Simulation summary

[GW (G₀W₀@PBE)] wurtzite ZnO [P63mc], at 8 GPa: theoretical energy gap = 2.18 eV [experiment: ZnO (adamantine, P63mc) at ambient pressure: band gap = 3.3 eV (300 K)]
[DFT-PBEsol] AuZn [Pm-3m], on the lattice of CuZn: theoretical energy gap = 0.00 eV [experiment: unstrained AuZn (CsCl type, Pm-3m): band gap = 0 eV (a metal, no gap)]
[GW (G₀W₀@PBE)] indium(III) phosphide, P = 1 GPa: theoretical energy gap = 1.29 eV [experiment: InP (zinc blende, F-43m) at ambient pressure: band gap = 1.34 eV (300 K)]
[LAK] B2 RuAl [Pm-3m]: theoretical energy gap = 0.00 eV [experiment: band gap = 0 eV (metallic, no gap)]
[r2SCAN+rVV10] 2H graphite (carbon), +1.2% isotropic strain within the (0001) plane: theoretical energy gap = 0.00 eV [experiment: unstrained C (graphite, P63/mmc): band gap = 0.0 eV (0 K)]
[rSCAN] tetragonal Na₂HCl [P4/mmm]: theoretical energy gap = 3.96 eV
[DFT-PBEsol] hcp magnesium metal [P6₃/mmc], -1.5% isotropic strain within the (0001) plane: theoretical energy gap = 0.00 eV [experiment: unstrained Mg (hex, P63/mmc): band gap = 0 eV (a metal, no gap)]
[DFT-PBEsol] 3C-silicon carbide, uniaxial strain ε = +3% along [111]: theoretical energy gap = 1.14 eV [experiment: unstrained SiC (3C, F-43m): band gap = 2.36 eV (298 K)]
[DFT (LDA)] vacancy-ordered double perovskite cesium tin(IV) chloride [Fm3̄m], +1% isotropic strain within the (001) plane: theoretical energy gap = 2.47 eV [experiment: unstrained Cs2SnCl6 (vacancy-ordered double perovskite, Fm-3m): band gap = 3.9 eV]
[GW (G₀W₀@LDA)] B3 beryllium sulphide, uniaxial strain ε = +1% along [110]: theoretical energy gap = 4.56 eV [experiment: unstrained BeS (F-43m): band gap = 5.5 eV]
[PBE+D3(BJ)] orthorhombic SiS2 [Ibam], +3.6% uniaxial strain along [100], other dimensions held: theoretical energy gap = 2.69 eV
[GW (G₀W₀@PBE)] zinc-blende BeSe [F-43m]: theoretical energy gap = 3.73 eV [experiment: band gap = 4.0 eV]
[GLLB-SC] cadmium telluride, +0.5% isotropic strain within the (001) plane: theoretical energy gap = 1.40 eV [experiment: unstrained CdTe (F-43m): band gap = 1.5 eV (bulk)]
[GW (G₀W₀@PBE)] wurtzite AlN [P63mc], +1% biaxial strain in the (0001) plane: theoretical energy gap = 5.66 eV [experiment: unstrained AlN (wurtzite, P63mc): band gap = 6.2 eV (298 K)]
[DFT (LDA)] cubic calcium fluoride [Fm3̄m], -3% isotropic strain within the (001) plane: theoretical energy gap = 7.11 eV [experiment: unstrained CaF2 (Fm-3m): band gap = 12.5 eV]
[HSE06@PBE] smithsonite (zinc carbonate): theoretical energy gap = 5.84 eV